Crystal, Space group, Method, Result, experiment
orthorhombic chromium niobium oxide (CrNbO4), No. 60, r²SCAN+U, calculated minimum vertical gap between the valence and conduction bands 2.34 eV, "CrNbO4 (alloy, P42/mnm): band gap 2.39 eV (UV-vis diffuse reflectance)"
Na3ZnB5O10, P21/c, HSE06, calculated minimum vertical gap between the valence and conduction bands 6.31 eV; calculated Eg (with SOC) 6.26 eV, -
tetragonal magnesium indium vanadium oxide (MgInVO4), No. 76, HSE06, calculated minimum vertical gap between the valence and conduction bands 3.07 eV, -
triclinic CrSbO2F6, No. 2, HSE06, calculated minimum vertical gap between the valence and conduction bands 2.82 eV; calculated Eg (with SOC) 2.81 eV, -
EuY(BO3)2, R-3, HSE06, calculated minimum vertical gap between the valence and conduction bands 3.07 eV, -
monoclinic titanium tin telluride (TiSnTe6), No. 12, HSE06, calculated minimum vertical gap between the valence and conduction bands 0.81 eV; calculated Eg (with SOC) 0.57 eV; calculated direct band gap with SOC 0.63 eV, -
triclinic C8H12BiCu2I5N4, No. 2, HSE06, calculated minimum vertical gap between the valence and conduction bands 3.19 eV; calculated Eg (with SOC) 2.14 eV; calculated direct band gap with SOC 2.17 eV, -
orthorhombic zirconium tin sulfide (ZrSnS3), No. 62, HSE06, calculated minimum vertical gap between the valence and conduction bands 1.52 eV; calculated Eg (with SOC) 1.52 eV; calculated direct band gap with SOC 1.52 eV, "band gap 1.16 eV (powder, optical measurement), band gap 1.21 eV (powder, optical measurement)"
monoclinic KHgIBr2, No. 11, HSE06, calculated minimum vertical gap between the valence and conduction bands 3.01 eV; calculated Eg (with SOC) 2.89 eV; calculated direct band gap with SOC 2.89 eV, -
orthorhombic Bi2GeO5, No. 36, HSE06, calculated minimum vertical gap between the valence and conduction bands 3.86 eV; calculated Eg (with SOC) 3.48 eV; calculated direct band gap with SOC 3.64 eV, "Bi2GeO5 (orthorhombic, Cmc21): optical gap 3.35 eV (powder, nanostructure, from absorption edge near 370 nm, nanosheet microflowers, UV-vis diffuse reflectance)"
half-Heusler TiIrAs, F-43m, HSE06, calculated minimum vertical gap between the valence and conduction bands 1.55 eV; calculated Eg (with SOC) 1.42 eV; calculated direct band gap with SOC 1.42 eV, -
rhombohedral sodium palladium phosphide (Na6PdP2), No. 166, HSE06, calculated minimum vertical gap between the valence and conduction bands 0.95 eV; calculated Eg (with SOC) 0.79 eV, -
Cs2VF4, I4/mmm, r²SCAN+U, calculated minimum vertical gap between the valence and conduction bands 2.92 eV, -
monoclinic silver nickel fluoride (Ag2NiF8), No. 14, HSE06, calculated minimum vertical gap between the valence and conduction bands 2.30 eV, -
monoclinic C15H7BBr4F2N2, No. 15, HSE06, calculated minimum vertical gap between the valence and conduction bands 2.22 eV; calculated Eg (with SOC) 2.22 eV, -
Ba2HfTe2S2, I4/mmm, r²SCAN+rVV10, calculated minimum vertical gap between the valence and conduction bands 0.45 eV; calculated Eg (with SOC) 0.23 eV, -